{"formula": "CuNiCoFeO4", "sg": "Pbca", "xc": "r2SCAN+U", "maximum on-site magnetic moment [μ_B]": 3.86, "μ_0M_s [T]": 0.00, "energy advantage of parallel spin alignment over the best alternative arrangement [meV per magnetic atom]": -69}
{"formula": "cubic CoMnTe", "sg": "F-43m, no. 216", "xc": "DFT-r2SCAN", "volume [Å3/atom]": 16.6}
{"formula": "triclinic HgWI6", "sg": "P-1, no. 2", "xc": "HSE06+D3", "theoretical smallest valence-to-conduction band separation at the same k-point [eV]": 0.61, "volumetric mass density [g/cc]": 6.94}
{"formula": "orthorhombic Ti5Co2AuC5", "sg": "Pmma, no. 51", "xc": "DFT-PBEsol", "remark": "the magnetic order is undecided", "maximum on-site magnetic moment [μ_B]": 1.22, "μ_0M_s [T]": 0.23, "magnitude of the spin polarisation of the Fermi-level density of states [%]": 42, "energy advantage of parallel spin alignment over the best alternative arrangement [meV per magnetic atom]": 3}
{"formula": "orthorhombic W2MnB4(015) surface", "sg": "Immm, no. 71", "xc": "DFT-r2SCAN", "electron work function [eV]": 4.86}
{"formula": "monoclinic AgGeSb2", "sg": "Pm, no. 6", "xc": "r2SCAN+rVV10", "net magnetic moment μ [μB per atom]": 0.00}
{"formula": "InAlTe2", "sg": "I4/mcm", "xc": "r2SCAN+rVV10", "net magnetic moment μ [μB per atom]": 0.00}
{"formula": "cubic Nb3Ni", "sg": "Pm-3n, no. 223", "xc": "r2SCAN with the coupling to phonons", "linear specific heat coefficient at the r2SCAN level [mJ/(mol K²)]": 16.17}
{"formula": "rhombohedral CoFe3O6", "sg": "R3, no. 146", "xc": "DFT-HSE06", "theoretical band gap [eV]": 2.87}
{"formula": "monoclinic LaYIrO5", "sg": "C2/m, no. 12", "xc": "DFT-r2SCAN", "remark": "the magnetic order is undecided", "maximum on-site magnetic moment [μ_B]": 0.45, "μ_0M_s [T]": 0.00, "magnitude of the spin polarisation of the Fermi-level density of states [%]": 0.00, "energy advantage of parallel spin alignment over the best alternative arrangement [meV per magnetic atom]": -2}
{"formula": "orthorhombic YFeScCrN4", "sg": "Cmc21, no. 36", "xc": "DFT-r2SCAN", "net magnetic moment μ [μB per atom]": 0.00}
{"formula": "HfOsTe", "sg": "F-43m", "xc": "r2SCAN+rVV10", "volume [Å3/atom]": 20.6}
{"formula": "orthorhombic W2MnB2", "sg": "Cmmm, no. 65", "xc": "DFT-r2SCAN", "volume [Å3/atom]": 10.8, "observed": "W2MnB2 (P4/mbm): volume = 10.58 Å³/atom (diffraction)"}
{"formula": "monoclinic Sn4C", "sg": "P21/m, no. 11", "xc": "DFT-r2SCAN", "net magnetic moment μ [μB per atom]": 0.01}
{"formula": "monoclinic Mg5P2Te2", "sg": "P21/m, no. 11", "xc": "r2SCAN+rVV10", "volume [Å3/atom]": 25.0}
{"formula": "tetragonal Mg7Ni2Mn7O16", "sg": "P-42m, no. 111", "xc": "r2SCAN+U", "bulk modulus B [GPa]": 168}
{"formula": "monoclinic Sr4CoN3", "sg": "C2/m, no. 12", "xc": "DFT-r2SCAN", "maximum on-site magnetic moment [μ_B]": 1.98, "μ_0M_s [T]": 0.00, "magnitude of the spin polarisation of the Fermi-level density of states [%]": 0.00, "energy advantage of parallel spin alignment over the best alternative arrangement [meV per magnetic atom]": -6}
{"formula": "MgCoC", "sg": "P3m1", "xc": "DFT-r2SCAN", "remark": "the magnetic order is undecided", "net magnetic moment μ [μB per atom]": 0.54}
{"formula": "monoclinic MgInZrN3", "sg": "P2/c, no. 13", "xc": "DFT-r2SCAN", "net magnetic moment μ [μB per atom]": 0.00}
{"formula": "monoclinic Ca3Fe4Ru2Si6", "sg": "C2/m, no. 12", "xc": "DFT-r2SCAN", "volume [Å3/atom]": 16.4}
{"formula": "triclinic BaY2SnSe6", "sg": "P-1, no. 2", "xc": "DFT-r2SCAN", "net magnetic moment μ [μB per atom]": 0.00}
{"formula": "monoclinic Zr4V3CrAs4(10-2) surface", "sg": "P21/m, no. 11", "xc": "DFT-r2SCAN", "surface energy per unit area [J/m2]": 1.88}
{"formula": "monoclinic NaTlBr4", "sg": "P21/c, no. 14", "xc": "r2SCAN+rVV10", "G-modulus [GPa]": 6, "modulus of elasticity [GPa]": 15}
{"formula": "orthorhombic BiScSnO5", "sg": "Pna21, no. 33", "xc": "r2SCAN+rVV10", "formation energy from the elements [eV/atom]": -2.38}